First-principles data

compound, space group, case, method, result, expt.
WMo3SeTe7, P3m1, -0.75% biaxial strain in the (0001) plane, rVV10, CBM effective mass 0.57 mₑ, -
WSiC₂, #6, under uniaxial strain of +0.5% in the [010] direction, GGA-PBE, cell volume per atom 11.8 Å^3/atom, -
AlNdGe, #109, under biaxial strain of +2.4% in the (001) plane, SevenNet-l3i5 (machine-learned potential), E_strained − E_unstrained 9.218 meV/atom; average of the two in-plane principal stresses (tension taken as positive) 2.713 GPa, -
PdFe2Co, P-6m2, -, DFT-LDA, computed VBM–CBM gap 0.00 eV, -
InGa3Al2P6, Cm, +0.8% biaxial strain in the (100) plane, GGA-PBE, a-axis lattice constant 20.46 angstrom; unit cell dimension b 3.975 angstrom; unit-cell parameter c 6.887 angstrom; density 3.548 g/cm³; average nearest-neighbour interatomic distance 2.398 angstrom; smallest first-neighbour distance of aluminum 2.357 angstrom, -
WMoS2Se2, Cm, +1% biaxial strain in the (100) plane, GW (G0W0 from PBE), computed VBM–CBM gap 1.11 eV, "WMoS2Se2 (alloy, P63/mmc): optical gap = 1.74 eV (nanostructure, UV-Vis absorbance)"
rock-salt VN, Fm-3m, -, GGA-PBE, cell volume per atom 8.8 Å^3/atom, volume = 8.77 Å³/atom (diffraction)
GeWO₅, #31, same cell size and shape as SnWO₅, WC, computed VBM–CBM gap 0.00 eV, -
AlGaInP₃, #156, -, GFN1-xTB (tight binding), Hill-averaged shear modulus GH 33.05 GPa; Young's modulus (Voigt–Reuss–Hill average) 85.86 GPa; C11 119.1 GPa; C12 48.60 GPa; C13 42.39 GPa; C33 135.7 GPa, -
InI, -, "atomically thin sheet, +1% in-plane uniaxial strain perpendicular to the shortest lattice vector", HSE, computed VBM–CBM gap 2.74 eV, -
rocksalt AgCl, #225, under uniaxial strain of +0.75% in the [110] direction, HSE06@PBE, computed VBM–CBM gap 2.32 eV, "unstrained AgCl (Fm-3m): band gap = 3.25 eV (4.2 K, optical absorption)"
MnSr₂TeO₆, #12, -, GGA-PBEsol, net spin moment 0.50 μB/atom, -